Computed values

defect pyrochlore CsTaTeO6 in Imma, no. 74 by HSE06 -> calculated least direct gap 4.62 eV, density 6.52 g/cm³, energy above competing phases -89 meV/atom
orthorhombic Ca7TiN6 in Ibam, no. 72 by HSE06 -> calculated least direct gap 2.50 eV
rhombohedral As4S3 in R3m, no. 160 by HSE06 -> calculated least direct gap 3.07 eV, calculated band gap with spin-orbit coupling 2.62 eV
Sr3Sn2Se5 in P1 by HSE06 -> calculated least direct gap 1.26 eV, calculated band gap with spin-orbit coupling 1.11 eV
rhombohedral NiCoCrNbO6 in R-3, no. 148 by HSE06 -> calculated least direct gap 3.60 eV, calculated band gap with spin-orbit coupling 3.51 eV
rhombohedral Ba4Sr5Mn8TiO27 in R-3m, no. 166 by HSE06 -> calculated least direct gap 3.70 eV
monoclinic Tl(SO4)F in C2/c, no. 15 by HSE06 -> calculated least direct gap 3.61 eV
TiWSiO7 in P21 by HSE06 -> calculated least direct gap 4.52 eV
tetragonal TlCl in I4_1/amd, no. 141 by HSE06 -> calculated least direct gap 3.10 eV, calculated band gap with spin-orbit coupling 2.81 eV [experiment: TlCl (CsCl structure, Pm-3m): smallest direct gap 3.41 eV (4.2 K, X6+ to X6-); TlCl (cubic, Pm-3m): band gap 3.2 eV]
orthorhombic CdBeTe2 in Pmc2_1, no. 26 by HSE06 -> calculated least direct gap 2.46 eV
rhombohedral BO in R-3m, no. 166 by r2SCAN+D4 -> calculated least direct gap 3.95 eV
monoclinic RbYHf2O6 in P2_1/c, no. 14 by HSE06 -> calculated least direct gap 5.77 eV
monoclinic Pb2HfO6 in P2/c, no. 13 by HSE06 -> calculated least direct gap 1.75 eV, calculated band gap with spin-orbit coupling 1.75 eV
InTeS in P21/c by HSE06 -> calculated least direct gap 1.04 eV
tetragonal AgCuZnSiS4 in I-4, no. 82 by HSEsol -> calculated least direct gap 2.38 eV, calculated band gap with spin-orbit coupling 2.37 eV, density 4.31 g/cm³, energy above competing phases 31 meV/atom
triclinic Rb2KGaO(O2)2 in P-1, no. 2 by HSE06 -> calculated least direct gap 4.68 eV, calculated band gap with spin-orbit coupling 4.63 eV
monoclinic Hg2(S2)(SO4) in P2_1/m, no. 11 by HSE06 -> calculated least direct gap 3.54 eV
tetragonal Ca2Zn2ThSi3O12 in I4_1/acd, no. 142 by HSE06 -> calculated least direct gap 5.28 eV
SnP2S6 in R3 by HSE06+D3 -> calculated least direct gap 2.44 eV, calculated band gap with spin-orbit coupling 2.30 eV, density 3.20 g/cm³, energy above competing phases -44 meV/atom [experiment: band gap 2.3 eV (layered rhombohedral R3, single crystal, UV-Vis-NIR transmission)]
orthorhombic MgMoTeO6 in P2_12_12, no. 18 by HSE06 -> calculated least direct gap 4.28 eV
tetragonal Nb2Co2AlSb in I-42d, no. 122 by r²SCAN -> calculated least direct gap 0.84 eV
NaTaNb12O33 in Amm2 by HSE06 -> calculated least direct gap 3.30 eV
beta′-MoO3 in P2_1/c, no. 14 by r2SCAN+U -> calculated least direct gap 2.05 eV [experiment: MoO3 (orthorhombic alpha-MoO3, Pnma): smallest direct gap 3.2 eV (nanostructure, diffuse reflectance spectroscopy)]
cubic ZrS2 in Fd-3m, no. 227 by r2SCAN+rVV10 -> calculated least direct gap 0.71 eV
cubic Cs2NaLaH6 in Fm-3m, no. 225 by HSE06 -> calculated least direct gap 3.42 eV, density 3.30 g/cm³
rhombohedral Al2O3 in R-3, no. 148 by HSE06 -> calculated least direct gap 7.38 eV [experiment: Al2O3 (α, R-3c): band gap 8.8 eV (direct)]
triclinic Ba4Ge5Si3O20 in P1, no. 1 by HSE06 -> calculated least direct gap 5.57 eV, density 4.23 g/cm³, energy above competing phases 26 meV/atom
tetragonal Ba4Sn3O10 in I4/mmm, no. 139 by HSE06 -> calculated least direct gap 3.43 eV, calculated band gap with spin-orbit coupling 3.13 eV
tetragonal TaNb3Pt4In3Ga in P-42m, no. 111 by r2SCAN+rVV10 -> calculated least direct gap 0.69 eV
monoclinic GdY2Sc2ZrO12 in Cm, no. 8 by HSE06 -> calculated least direct gap 5.09 eV
orthorhombic ErOF in Pnma, no. 62 by HSE06 (remark: 4f levels left out) -> calculated least direct gap 7.40 eV, calculated band gap with spin-orbit coupling 7.31 eV
orthorhombic Ba3Ag(PF6)8 in Amm2, no. 38 by HSE06+D3 -> calculated least direct gap 2.74 eV, density 3.24 g/cm³